## tetragonal In$_{2}$NP in P$\bar{4}$m2, tetragonal
vdW-DF-C09 results
mean atomic volume: 20.6 Å^3/atom

## hexagonal cobalt monoaluminide in P$\bar{6}$m2, hexagonal
PET-OMat-S (machine-learned potential) results
mean atomic volume: 12.3 Å^3/atom

## tetragonal IrV
GGA-PBE results
mean atomic volume: 13.9 Å^3/atom
observed: volume 14.00 Å³/atom (diffraction)

## Na6S5O in P3, +2% uniaxial strain along [1-100]
GGA-PBEsol results
mean atomic volume: 21.7 Å^3/atom

## SrGe2 in P-3m1
PET-OMAD-S (machine-learned potential) results
mean atomic volume: 24.7 Å^3/atom
observed: volume 25.11 Å³/atom (diffraction)

## cubic La$_{2}$CuHfS$_{6}$ in Fm$\bar{3}$m, cubic
SevenNet-0 (machine-learned potential) results
mean atomic volume: 21.9 Å^3/atom

## orthorhombic GeSiO$_{4}$ in P2$_{1}$2$_{1}$2, orthorhombic, biaxially strained by +1.2% in the (100) plane
rigid-ion Morse (force field) results
mean atomic volume: 9.0 Å^3/atom

## cubic CoAl$_{3}$ in Pm$\bar{3}$m, cubic, uniaxially strained by -1.5% along [111]
CHGNet 0.3.0 (machine-learned potential) results
mean atomic volume: 13.7 Å^3/atom

## tetragonal Sr$_{3}$Ti$_{2}$SnO$_{9}$ in P4/mmm, tetragonal, uniaxially strained by -2.4% along [001]
GGA-PBEsol results
mean atomic volume: 12.2 Å^3/atom

## Zr3Ti4N7 in Immm, -3% biaxial strain in the (100) plane
PET-OMat-S (machine-learned potential) results
mean atomic volume: 10.4 Å^3/atom

## rhombohedral Mg$_{5}$Ag in R32, rhombohedral
PW91 results
mean atomic volume: 21.0 Å^3/atom

## zinc-blende AlP in F-43m, +0.75% uniaxial strain along [001]
PET-MAD-S 1.6+D3(BJ) (machine-learned potential) results
mean atomic volume: 20.3 Å^3/atom